Simulation summary

According to DFT (PBEsol), AsAuLi2Te4 (P-42m) (-2.4% biaxial strain in the (110) plane) has a strain normal to the (110) plane of 3.138 %. At the PET-OMat-S (machine-learned potential) level, Au3CuNi2Sn2 (Amm2) (-3.6% uniaxial strain along [100], other dimensions held) shows an energy relative to the unstrained cell of 12.40 meV/atom and a uniaxial stress, positive in tension of -6.667 GPa. According to DFT (PBEsol), Fe2Pt3Ni3 (P4mm) (+1% biaxial strain in the (001) plane) has a density of states within about 0.2 eV of the Fermi level of 0.932 states/eV per atom, a spin polarisation near the Fermi level of -54.48 %, a largest spin moment on one atom of 3.043 μB, an energy relative to the unstrained cell of 2.156 meV/atom and a mean in-plane stress, positive in tension of 2.746 GPa. According to DFT (PBEsol), AlAsInP (Pmm2) (+1.5% shear strain between [100] and [001]) (remark: doubtful) has a static dielectric constant of 13.2. At the DFT (PBEsol) level, Ni2PdPtSi4 (Pm) (remark: doubtful: it includes the strain energy of another functional's geometry) shows a formation energy of -0.61 eV/atom. At the rev-vdW-DF2 level, Bi3SbTe6 (R3m) shows a volume of 34.2 Å³/atom. At the DFT-LDA level, O4TaV (Cmmm) shows a formation energy of -2.88 eV/atom. According to PET-OMat-S (machine-learned potential), AgAl4Cu (P4/mmm) has a formation energy of 0.07 eV/atom. According to DFT-LDA, Pb4SSeTe2 (C2/m) (+1.5% uniaxial strain along [100]) has a theoretical smallest direct gap of 0.331 eV. At the DFT (PBEsol) level, CdHgSTe (R3m) (+2.25% shear strain between [1-100] and [0001]) shows a mean distance to the nearest neighbour of 2.600 Å, a shortest distance from Te to its first shell of neighbours of 2.763 Å and a longest distance from Te to its first shell of neighbours of 2.816 Å. According to PET-OMat-S (machine-learned potential), GaInSb2 (P3m1) has a bulk modulus of 39 GPa. According to rigid-ion Morse (force field), GeO8Si3 (P312) (P312 order with 38% unlike pairs) has a volume of 17.6 Å³/atom. At the SevenNet-0+D3(BJ) (machine-learned potential) level, S3SeW2 (P-3m1) (+1.2% biaxial strain in the (0001) plane) shows a lowest optical phonon at the zone centre (negative if imaginary) of 14.61 cm⁻¹. According to PET-OMat-S (machine-learned potential), AsIn4P2Sb (Amm2) has a lowest optical phonon at the zone centre (negative if imaginary) of 36.62 cm⁻¹. At the MACE-MPA-0 (machine-learned potential) level, AsCaCdI (Pmm2) (+3% uniaxial strain along [001]) shows an energy relative to the unstrained cell of 1.840 meV/atom and a uniaxial stress, positive in tension of 0.548 GPa. At the r2SCAN+rVV10 level, Ge2STe (Pm) (+1% biaxial strain in the (001) plane) (remark: doubtful: the gap is so narrow that the bands may be crossed or inverted) shows a theoretical band gap of 0.03 eV. At the r2SCAN meta-GGA level, CoGeNiSi (P2_1) (+3% biaxial strain in the (010) plane, other dimensions held) shows a theoretical band gap of 0.00 eV. At the DFT (PBEsol) level, YSc4InN6 (Cm) (-4.5% uniaxial strain along [010]) shows a volume of 11.7 Å³/atom. According to HSE06 hybrid DFT, ScSbSe2Te (R3m) has a theoretical smallest direct gap of 0.754 eV. At the PET-MAD-S 1.6 (machine-learned potential) level, Cu2O2Pb (C2/c) (+4.5% shear strain between [100] and [010]) shows an energy relative to the unstrained cell of 1.688 meV/atom and a shear stress of 0.825 GPa. According to PET-OMat-S (machine-learned potential), GeSi7 (P-43m) has a Vickers hardness (empirical estimate) of 8.886 GPa, a longitudinal speed of sound in a polycrystal of 7.765 km/s, a transverse speed of sound in a polycrystal of 4.677 km/s and an elastic Debye temperature of 560.1 K. At the r2SCAN meta-GGA level, ZrC (P63/mmc) (at 5 GPa) shows a volume of 12.8 Å³/atom. Experimentally, ZrC (Fm-3m) at ambient pressure has a volume of 12.98 Å³/atom (298 K, diffraction). At the DFT (PBE) level, Mg2SSe (P-4m2) shows a theoretical smallest direct gap of 2.750 eV. According to rev-vdW-DF2, NbSTe (R3m) has a volume of 23.2 Å³/atom.